Task: estimate the PBEsol result for Nb3Ru4Ni in I4/mmm (remark: without LO-TO splitting).
Answer: maximum zone-center phonon frequency (no LO-TO splitting) 263 cm-1

As measured, unstrained CuCNS (3-layer polytype, R3m) has a highest zone-centre phonon of 2173 cm⁻¹ (powder, Raman).
Q: What does PBEsol give for CuCNS in P63mc (-1.6% uniaxial strain along [1-100]) (remark: without LO-TO splitting)?
A: The maximum zone-center phonon frequency (no LO-TO splitting) is 2197 cm-1.